compound & symmetry & case & functional & remark & result & measured \\
\hline
In$_{2}$SnPb & I$\bar{4}$2d & - & GGA-PBEsol & - & theoretical density 8.335 g/cm^3; mean nearest-neighbor separation 3.015 Å; lattice parameter a 8.336 Å; length of lattice vector c 6.371 Å; mean interatomic distance between tin and its 6 nearest neighbouring atoms 3.046 Å; mean interatomic distance between lead and its 6 nearest neighbouring atoms 3.149 Å & - \\
SrCaRu$_{2}$O$_{6}$ & I$\bar{4}$2m & - & GGA-PBEsol & - & average DOS within approximately ±0.4 eV of the Fermi level 0.591 states/eV per atom; spin polarisation near the Fermi level -19.20 %; maximum site-projected spin moment 0.817 Bohr magnetons & - \\
BaSnS$_{2}$ & P2$_{1}$/c & - & PET-OMat-S (machine-learned potential) & - & volume per atom 31.0 Å³ per atom & volume 28.57 Å³/atom (diffraction) \\
Mg$_{4}$SSe$_{3}$ & P$\bar{6}$m2 & (11$\bar{2}$0) slab, 6.7 Å thick film & LDA & doubtful: it includes the strain energy of another functional's geometry & E$_{surf}$ 0.56 J/m² & - \\
Mg3Zn2O5 & Immm & (001) surface, 22.7 Å film & PET-OMAD-S (machine-learned potential) & - & E$_{surf}$ 1.66 J/m² & - \\
ZnZr$_{2}$NiIn & Cmmm & - & WC & - & average DOS within approximately ±0.4 eV of the Fermi level 0.652 states/eV per atom & - \\
PdNi$_{3}$Si$_{4}$ & Pm & - & r²SCAN & - & volume per atom 12.6 Å³ per atom & - \\
HfRuTiN$_{3}$ & Imm2 & - & GGA-PBEsol & - & lattice parameter a 3.125 Å; lattice parameter b 4.142 Å; length of lattice vector c 9.870 Å; theoretical density 9.605 g/cm^3; mean nearest-neighbor separation 2.070 Å; shortest interatomic distance 2.013 Å & - \\
NbWMo & P3m1 & neutral Mo-on-Nb antisite defect, 27-atom supercell & r2SCAN+D3(BJ)-ATM & - & average DOS within approximately ±0.4 eV of the Fermi level 0.453 states/eV per atom & - \\
4H-GaSe & - & two-dimensional structure, 3-layer slab & GLLB-SC & - & CBM effective mass 0.15 m_0 & - \\
Ga$_{3}$Al$_{3}$P$_{5}$As & P3m1 & neutral Ga monovacancy (site 3 of 3), 36-atom supercell, elemental reference states & GGA-PBEsol & doubtful & formation enthalpy 4.20 eV & - \\
InSb-I & - & Mg at the In position, 1/16 substitution & r²SCAN & - & lattice parameter a 6.545 Å; average bond length at the dopant site (4 nearest neighbors) 2.799 Å; relative change in mean atomic volume -0.687 % & - \\
K$_{2}$Se$_{3}$ & Cmc2$_{1}$ & - & HSE06@PBE & - & theoretical energy gap 1.33 eV & - \\
FeSb$_{2}$ & - & film, in (010) orientation,, thickness of about 10 Å, with substitution of the outermost Sb by Sn & revPBE & - & WF 3.84 eV & - \\
TiSi$_{2}$O$_{6}$ & C2 & - & PBEsol+U & - & volume per atom 13.6 Å³ per atom & - \\
InGaNAs & R3m & - & GGA-PBEsol & - & volume per atom 18.7 Å³ per atom & - \\
InSb$_{3}$Se$_{2}$STe$_{3}$ & - & two-dimensional structure & revPBE & doubtful & valence band maximum below the vacuum level 5.25 eV & - \\
Na$_{2}$TaNbO$_{6}$ & R3 & Pb at the Na position (site 2 of 2), 1/6 substitution & GGA-PBEsol & doubtful & total magnetic moment per cell 0.005 Bohr magnetons; maximum site-projected spin moment 0.002 Bohr magnetons & - \\
Al$_{4}$Zr$_{2}$C$_{5}$ & R$\bar{3}$m & - & GGA-PBEsol & - & formation enthalpy -0.41 eV atom⁻¹ & - \\
α-ThSi2-type LaSi$_{2}$ & - & Ga at the Si position, 1/20 substitution & r2SCAN+SOC & doubtful: it includes the strain energy of another functional's geometry & substitution energy E$_{sub}$ -0.31 eV & - \\
AgBiO$_{2}$ & C2/m & (010) slab, 7.1 Å thick film & HSE & - & valence band maximum below the vacuum level 5.60 eV & - \\
WSeTe & P$\bar{3}$m1 & two-dimensional structure, 3-layer slab & PBE+rVV10L & - & theoretical min. direct gap 1.397 eV & - \\
CdZn$_{4}$S$_{5}$ & Cm & neutral Zn monovacancy (site 4 of 4), 30-atom supercell & GGA-PBEsol & doubtful & total magnetic moment per cell 0.292 Bohr magnetons; maximum site-projected spin moment 0.037 Bohr magnetons & - \\
WS$_{2}$ & - & neutral S-on-W antisite defect in a sheet, 36-atom supercell & GGA-PBE & - & electron affinity 4.62 eV & - \\
W$_{2}$MoS$_{6}$ & Cm & two-dimensional structure, 3-layer slab & PBE+D3(BJ) & - & cleavage energy 0.57 J/m² & - \\
gamma-TiCu & - & (101) slab, 13.8 Å thick film & GGA-PBE & - & average DOS within approximately ±0.2 eV of the Fermi level 0.822 states/eV per atom & - \\
wurtzite MgTe & P63mc & neutral Te vacancy, 36-atom cell & HSE06@PBE & - & theoretical max. energy gap near E$_{F}$ 2.125 eV; theoretical electronic gap between occupied and empty levels 2.125 eV & undoped MgTe (β, wurtzite, P63mc): band gap 3.49 eV (direct) \\
HfPtSe4 & P-3m1 & neutral Hf-on-Pt antisite, 24-atom cell, from the pure elements & optB88-vdW & doubtful: it includes the strain energy of another functional's geometry & formation enthalpy -2.50 eV & - \\
WZ GaAs & - & (10$\bar{1}$0) slab, 13.7 Å thick film & HSE06@PBE & - & theoretical energy gap 1.50 eV & bulk GaAs (phase not stated): band gap 1.43 eV (near room temperature) \\
chalcopyrite LiGaTe$_{2}$ & - & (110) slab, 9.1 Å thick film & CHGNet 0.3.0 (machine-learned potential) & - & E$_{surf}$ 0.18 J/m² & - \\
AgCdSb$_{3}$ & I4mm & - & MACE-MPA-0 (machine-learned potential) & doubtful: it includes the strain energy of another functional's geometry & formation enthalpy 0.14 eV atom⁻¹ & - \\
α-cristobalite SiO2 & P41212 & (100) surface, 10.2 Å film & PBE+D3 & - & electron affinity 4.95 eV & SiO2 (amorphous): electron affinity 0.9 eV (300 K, approximate) \\